Computed values

| Formula | Symmetry | System | Functional | Remark | Result | experiment |
|---|---|---|---|---|---|---|
| In2Li2RbCs3I12 | R3m | - | r²SCAN | - | calculated density 4.431 g/cm3; average nearest-neighbour interatomic distance 3.164 Å; lattice parameter a 8.346 Å; length of lattice vector c 41.94 Å; mean I-site bond distance (CN = 2) 2.962 Å | - |
| Bi8Pd3Gd4 | P-4m2 | - | PBE+U | - | formation energy per atom -0.61 eV/atom | - |
| orthorhombic SiSe2 | - | - | rev-vdW-DF2 | - | softest optical mode frequency at q = 0 (negative if unstable) 54.17 cm^-1 | - |
| EuNi2As2 | I4/mmm | - | GGA-PBE | - | calculated density 8.132 g/cm3; average nearest-neighbour interatomic distance 2.539 Å; lattice parameter a 4.109 Å; length of lattice vector c 10.14 Å; mean Ni-site bond distance (CN = 4) 2.372 Å | a = 4.101, c = 10.047 Å (tetragonal ThCr2Si2 type, single crystal, 2 K, single-crystal neutron diffraction) |
| willemite-II Si3N4 | I-43d | - | HSE06@PBE | - | calculated band gap E_g 5.56 eV | Si3N4 (amorphous): band gap 5.0 eV (approximate value) |
| SnGeSi6 | R3m | - | SevenNet-0 (machine-learned potential) | without LO-TO splitting | highest Γ-point phonon frequency 405 cm^-1 | - |
| BiAgK2 | Cmcm | -0.75% strain applied along the [100] axis | GGA-PBE | - | hole effective mass m_h* harmonically averaged over directions 1.272 mₑ; ΔE vs. the undeformed cell 0.215 meV/atom; uniaxial stress (tension positive) -0.238 GPa | - |
| CaCu5-type LaCo5 | P6/mmm | - | rVV10 | - | electronic DOS in a window of about ±0.2 eV centered on the Fermi energy 1.617 states/eV per atom; DOS spin polarization near E_F -78.00 %; maximum spin magnetic moment on a single atom 1.434 μ_B | ordered moment 1.76 μB (for Co, 293 K, time-of-flight neutron powder diffraction) |
| MoTe2 | - | sheet | HSE | - | ionization energy 5.20 eV | - |
| CoFe6Mn | P4/mmm | - | PET-OMat-S (machine-learned potential) | - | elastic modulus C44 106.9 GPa; Poisson's ratio from the Hill-averaged bulk and shear moduli 0.280; longitudinal sound speed in the polycrystalline material 5.798 km/s; transverse elastic wave velocity in the polycrystal 3.207 km/s; elastic Debye temperature θ_D 473.8 K | - |
| rock-salt AlP | Fm-3m | - | optB88-vdW | - | elastic modulus C44 46.20 GPa | - |
| InNaS2 | R-3m | (0001) in-plane biaxial strain of +3% | GGA-PBEsol | - | ΔE vs. the undeformed cell 13.76 meV/atom; mean in-plane stress (negative in compression) 3.392 GPa | - |
| Ti2NaCAs | P4mm | - | WC | doubtful: it includes the strain energy of another functional's geometry | formation energy per atom -0.35 eV/atom | - |
| MoVS2Se2 | P3m1 | - | PBE+D3(BJ) | - | formation energy per atom -0.84 eV/atom | - |
| W4STe7 | Pm | - | DFT-LDA | - | hole effective mass m_h* harmonically averaged over directions 1.311 mₑ | - |
| ScSbGe2Te2 | P4mm | (001) in-plane biaxial strain of +0.5% | GGA-PBE | doubtful | electronic DOS in a window of about ±0.2 eV centered on the Fermi energy 0.489 states/eV per atom | - |
| SnZnLi2S4 | I-4 | - | optB88-vdW | doubtful: it includes the strain energy of another functional's geometry | formation energy per atom -1.07 eV/atom | - |
| Mg8S4Se3Te | P3m1 | (0001) in-plane biaxial strain of +0.75% | GGA-PBE | - | lattice strain perpendicular to the (0001) planes -0.575 % | - |
| Si2GeSn | Pm | (010) in-plane biaxial strain of +1.5% | PET-MAD-S 1.6 (machine-learned potential) | - | volume 24.7 Å³/atom | - |
| PtPdAuIn | Pmm2 | -1% biaxial strain in the (001) plane | PET-OMat-S (machine-learned potential) | - | volume 17.1 Å³/atom | - |
| La4ZrSi2O12 | R-3 | -1.6% biaxial strain in the (0001) plane | HSE06@PBE | - | calculated smallest valence-to-conduction band gap at the same k-point 6.244 eV | - |
| Re2PbO6 | R-3m | +1.2% strain applied along the [0001] axis | PET-MAD-S 1.6 (machine-learned potential) | - | ΔE vs. the undeformed cell 2.076 meV/atom; uniaxial stress (tension positive) 4.431 GPa | - |
| SnTiPb2O6 | Pmm2 | (001) in-plane biaxial strain of +2.4% | PBE0 | - | calculated band gap E_g 4.01 eV | - |
| MoWO6 | P4/n | -2.25% strain applied along the [100] axis | GGA-PBE | - | ΔE vs. the undeformed cell 3.216 meV/atom; uniaxial stress (tension positive) -2.955 GPa | - |